First-principles data

Formula  Symmetry  System  Theory  Remark  Result  experimental value
platinum disulfide  R-3m  -  DD-r2SCANH  -  calculated band-gap energy 2.0 eV  PtS2 (P-3m1): band gap = 0.95 eV
Co2 Fe2 Ga1 Ir2 Si1  P-4m2  -  DFT (LDA)  without LO-TO splitting  highest optical phonon frequency at Γ 334 cm^-1  -
Au1 Bi2 Cu1 Sr4  P4/mmm  -  DFT (r2SCAN)  -  lattice parameter a 5.634 Å; cell parameter along the c axis 7.930 Å; crystallographic density Dx 6.788 g/cm³; mean distance to the closest neighbouring atom 3.443 Å  -
Ge2 Mg2 Se3 Te3  Cm  (001) in-plane biaxial strain of -1%  rev-vdW-DF2  -  atomic volume 27 Å3/atom  -
CH7Ga3O  P-1  -  DD-r2SCANH  -  calculated lowest direct band-gap energy E_dir 5.003 eV  -
Cu6 In1 La2  P-3m1  constrained to the La2Cu6Al lattice  MS-PBEl  -  DOS within ~0.2 eV of EF 0.518 states/eV per atom  -
Ni1 Pd2 Ru1 Si4  Pm  -  DFT (r2SCAN)  -  shortest Ru–neighbor distance in the first coordination shell 2.424 Å; longest Ru bond length in the first coordination shell 2.511 Å  -
B1 Cd2 Pd6  Fm-3m  -  rVV10  doubtful: it includes the strain energy of another functional's geometry  formation energy -0.3 eV per atom  -
Fe1 Se2 Tl1  C2/m  -  HSE03  not the ground state; doubtful  atomic volume 26 Å3/atom  volume = 25.75 Å³/atom (diffraction)
Cs2 Ir1 O6 Rb1  Fm-3m  -  DFT (LDA)  -  electron band mass 0.91 m0  -
Br1 N3 Pb1  P21/m  -  DFT (PBEsol)  -  n(193 nm) 1.411; imaginary part of the refractive index at 193 nm 1.720; orientationally averaged refractive index in the long-wavelength limit 2.442  -
Al1 Pd2 Sn1  P21/c  -  r2SCAN+SOC  -  calculated band-gap energy 0.0 eV  -
Nb2VPd12  I4/m  -  DFT (r2SCAN)  -  atomic volume 15 Å3/atom  -
LiBiOSe  P4/nmm  -  r2SCAN+rVV10  -  calculated band-gap energy 1.6 eV  -
As1 Cd1 Sb1 Sn1  Cc  ε_[001] = -1%, uniaxial  DFT (r2SCAN)  -  ΔE vs. the undeformed cell 0.646 meV per atom; longitudinal stress in uniaxial tension (+) or compression (−) -0.615 GPa  -
Nb1 S4 Ta1  P-3m1  (0001) in-plane biaxial strain of +2%  rVV10  -  atomic volume 20 Å3/atom  -
Ge1 Ni5  C2/m  (100) in-plane biaxial strain of -1%  PBEsol+DMFT  -  largest long-lived d-shell local moment in the paramagnetic state 0.192 Bohr magnetons; maximum equal-time d-shell moment 1.018 Bohr magnetons; effective mass enhancement 1.763  -
C1 La3 P1  Cmcm  -  HSE12  -  DOS within ~0.2 eV of EF 0.618 states/eV per atom  -
Au1 Cu9 Sn2  P4/mmm  constrained to the Pd9AuSn2 lattice  DFT (r2SCAN)  -  DOS within ~0.4 eV of EF 0.322 states/eV per atom  -
Fe1 Ni2 O6 Ta1  R3  -  DFT (PBEsol)  -  net spin moment 0.5 μB per atom  -
half-Heusler DyNiSb  -  -  WC  -  DOS within ~0.2 eV of EF 2.720 states/eV per atom; Fermi velocity averaged over the Fermi surface 0.409 10⁵ m/s; spin polarization around the Fermi energy -95.40 %; highest spin magnetic moment among all atomic sites 4.790 Bohr magnetons  -
UPtSn  P-62m  +1.5% uniaxial strain along [1-100], other dimensions held  HISS  -  net spin moment 1.0 μB per atom  -
Sr2AuSn  Amm2  -  DFT (PBEsol)  without LO-TO splitting  highest optical phonon frequency at Γ 146 cm^-1  -
Co2 Ge1 Si1  Cm  ε_[001] = -0.8%, uniaxial  DFT (r2SCAN)  -  calculated band-gap energy 0.0 eV  -
Fe4 Pd1 Pt3  Pmmm  -  AM05  -  net spin moment 1.7 μB per atom  -
Nb4 Ta5  Fmmm  ε_[010] = -2.25%, uniaxial  DFT (LDA)  -  DOS within ~0.2 eV of EF 1.437 states/eV per atom  -
C4H9PO4Se  Pc  -  r2SCAN+rVV10  -  formation energy -0.5 eV per atom  -
Cs1 Cu2 P1  I41/amd  under an applied pressure of 1 GPa  GLLB-SC  -  electron band mass 0.51 m0  -
chromium gallium carbide MAX phase  P63/mmc  uniaxially strained by +3% along [0001], zero transverse strain  DFT (r2SCAN)  -  mean distance to the closest neighbouring atom 2.147 Å; shortest Cr–neighbor distance in the first coordination shell 1.968 Å; longest Cr bond length in the first coordination shell 1.968 Å  -
Cs3 Se4 Ta1  I-42m  -  DFT (LDA)  -  atomic volume 46 Å3/atom  -
As3 Bi1 Ga5 N1  R3m  -  hybrid DFT (HSE06)  -  DOS within ~0.2 eV of EF 0.099 states/eV per atom  -
Hg7S2Te5  R3m  -  GAM  doubtful: it includes the strain energy of another functional's geometry  formation energy 0.0 eV per atom  -